First-principles data

Compound	Space group	System	Method	Remark	Result	experimental value
LuTaO4	Pc	(010) surface, 5.1 Å film	PBE	-	electron affinity 3.55 eV	-
W2Ni(101) surface	I4/mmm	8.9 Å thick film	PBE	-	surface energy 2.92 J/m²	-
CoRu(11-20) surface	R-3m	6.4 Å thick film	PBEsol	-	density of states within about 0.2 eV of the Fermi level 1.442 states/eV per atom; spin polarisation near the Fermi level -16.97 %; largest spin moment on one atom 1.511 μB	-
ordered In0.25Ga0.25Al0.5P(11-20) surface	R3m	7.9 Å thick film	PBEsol	-	ionization potential 5.57 eV	-
YScAlN3	P1	-	WC	-	calculated widest gap near the Fermi level 0.346 eV; calculated gap between filled and empty levels 0.346 eV	-
Li2Sn5	P4/mbm	(100) surface, 15.2 Å film	r2SCAN	doubtful: it includes the strain energy of another functional's geometry	surface energy 0.47 J/m²	-
ordered W0.5Mo0.5(010) surface	Cmmm	9.0 Å thick film	PBE	-	density of states within about 0.2 eV of the Fermi level 0.831 states/eV per atom	-
Hf2Se3Te	P3m1	P substituting for Se (site 3 of 3), 1 in 12	PET-MAD-S 1.6 (machine-learned potential)	doubtful: it includes the strain energy of another functional's geometry	substitution energy 1.89 eV	-
SrCeO3	P3m1	-	SevenNet-0 (machine-learned potential)	-	energy of formation -3.15 eV per atom	SrCeO3 (Pnma): formation enthalpy -1687 kJ/mol (298.15 K, solution calorimetry in HCl + KI)
NaTl-type LiZn(111) surface	Fd-3m	14.0 Å thick film	PBEsol	-	mean distance to the nearest neighbour 2.570 Å; distance between the film's outermost nuclei 12.66 Å; shortest distance between two atoms 2.514 Å	-
NaSrP(10-10) surface	P-62m	13.3 Å thick film	SevenNet-0 (machine-learned potential)	-	surface energy 0.53 J/m²	-
hcp Pb	P63/mmc	(0001) surface, 14.6 Å film	LDA	-	calculated band gap 0.00 eV	bulk Pb (phase not stated): band gap 0 eV (a metal, no gap)
Fe2Co5	C2/m	-	MACE-MPA-0 (machine-learned potential)	-	lowest optical phonon at the zone centre (negative if imaginary) 126.4 cm⁻¹	-
MnCoB2	Pmn21	-	SevenNet-l3i5 (machine-learned potential)	without LO-TO splitting	top optical phonon 647 cm⁻¹	-
NbNi3(100) surface	Pmmn	8.4 Å thick film	PET-OMat-S (machine-learned potential)	-	surface energy 2.21 J/m²	-
ordered Hf0.5Zr1.5O2STe	P1	-	PBE	doubtful: it includes the strain energy of another functional's geometry	energy of formation -2.20 eV per atom	-
2H-SiC	P63mc	-	HSE06	-	calculated widest gap near the Fermi level 3.189 eV; calculated gap between filled and empty levels 3.189 eV	band gap 3.3 eV (2H)
ReMoW2S8	-	Vac_{W}⁰ center in a sheet, 36-atom host supercell	PBEsol	-	height between the outermost atoms 3.143 Å; mean outward shift of the defect site's first shell of neighbours 0.012 Å; largest shift of a host atom 0.182 Å	-
CaF2	Pnma	(010) surface, 3.6 Å film	PBEsol	-	ionization potential 9.03 eV	CaF2 (Fm-3m): ionisation energy 11.96 eV (printed as work function, counted from valence band top)
MgLiBi(110) surface	F-43m	6.9 Å thick film	PBE+D3(BJ)	doubtful: it includes the strain energy of another functional's geometry	surface energy 0.70 J/m²	-
Ag2Cr3S6Te	P-62m	-	WC	-	net moment 0.16 μB per atom	-
rock-salt ZrN	Fm-3m	-	revTPSS	-	volume 12.0 Å³ per atom	volume 11.99 Å³/atom (diffraction)
SrRuO3	I4/mcm	-	r2SCAN	doubtful: it includes the strain energy of another functional's geometry	energy of formation -2.07 eV per atom	-
LiNbO2	P63/mmc	N substituting for O, 1 in 16	LDA	-	substitution energy 3.15 eV	-